In incorporated on the Ga sublattice (In(Ga)) (site 1 of 3) in Au1 Ga4 Pd3 Sr2 (P-4m2, #115) (1 of 16 replaced) was studied in PBEsol, where its ΔE_sub equals 0.3 eV.
Mo1 Re2 Ti5 (Pmm2, #25) was studied in HSE06, where its density of states within about 0.4 eV of the Fermi energy equals 0.811 states/eV per atom and its enthalpy of mixing ΔH_mix from the Pmm2 end members Ti5Mo3 and Ti5Re3 equals -22.28 meV/atom.
The (010) surface of SiGe (Cm) (5.9 Å film, hydrogen-capped) was studied in LDA, where its E_vac − E_CBM equals 3.3 eV.
Within r2SCAN+D3(BJ), MgV2HfO6 (R3) is found to have a maximum spin magnetic moment on a single atom of 1.660 μB.
Within HSE06, the (11-20) facet of Co2 Ge1 Mn2 Si1 (P-6m2, #187) (7.9 Å thick layer) (remark: doubtful: it includes the strain energy of another functional's geometry) is found to have a surface energy of 1.4 J/m².
Neutral Ga on the As site (Ga(As)) (site 2 of 3) in Al1 As6 Ga5 (P31m, #157) (36-atom supercell, referenced to the pure elements) was studied in PBEsol+D3(BJ) (remark: doubtful: it includes the strain energy of another functional's geometry), where its energy of formation equals 2.2 eV.
W incorporated on the Pt sublattice (W(Pt)) (next to 3 Pt and 3 Te) in Pt2 Te3 (C2/m, #12) (1 of 12 replaced) was studied in r2SCAN+rVV10, where its density of states within about 0.4 eV of the Fermi energy equals 0.322 states/eV per atom.
Within r2SCAN, I substituting for Br in Sr3AsClBr2 (P4/mmm) (1 in 8) is found to have a unit-cell parameter a of 6.186 Å, a c lattice constant of 6.315 Å, a doped-site bond distance d_avg, averaged over the 4 nearest neighbours of 3.224 Å and a volume change per atom of 1.267 %.
A neutral Na monovacancy (V(Na)) (10-fold site) in As2 Cd1 Na4 (R-3m, #166) (cell size N_atoms = 28) was studied in optPBE-vdW (remark: doubtful), where its total magnetic moment per cell equals 0.072 μB and its maximum spin magnetic moment on a single atom equals 0.006 μB.
Within r2SCAN, Fe5Al6 (Immm) is found to have a density of states within about 0.4 eV of the Fermi energy of 0.651 states/eV per atom, a degree of spin polarisation around EF of -37.38 % and a maximum spin magnetic moment on a single atom of 2.168 μB.
Neutral Au on the Pd site (Au(Pd)) (site 5 of 5) in Au3 Pd12 Sb1 (P4/mmm, #123) (cell size N_atoms = 32) was studied in r2SCAN, where its density of states within about 0.4 eV of the Fermi energy equals 0.957 states/eV per atom.
B1 Co6 Pb1 Sn1 (F-43m, #216) was studied in r2SCAN, where its net magnetic moment μ equals 1.0 μ_B/atom.
KNaMg2P2 (P4mm) was studied in TPSSh, where its computed maximum bandgap in the neighbourhood of the Fermi energy equals 2.185 eV and its computed E_gap (HOMO-LUMO) equals 2.185 eV.
Within HSE06, a slab cut parallel to the (001) plane of Ag4 Au3 (~12 Å thick) (remark: doubtful) is found to have a density of states within about 0.2 eV of the Fermi energy of 0.223 states/eV per atom.
Within HSE06, Ag1 In5 Te8 (P-42m, #111) is found to have a computed maximum bandgap in the neighbourhood of the Fermi energy of 1.122 eV and a computed E_gap (HOMO-LUMO) of 1.122 eV. In the lab, it shows a band gap of 1.11 eV (optical).
Neutral Pd on the Te site (Pd(Te)) (4-fold site) in Pd3 Te8 (R-3, #148) (cell size N_atoms = 33) was studied in PBEsol, where its density of states within about 0.4 eV of the Fermi energy equals 0.526 states/eV per atom.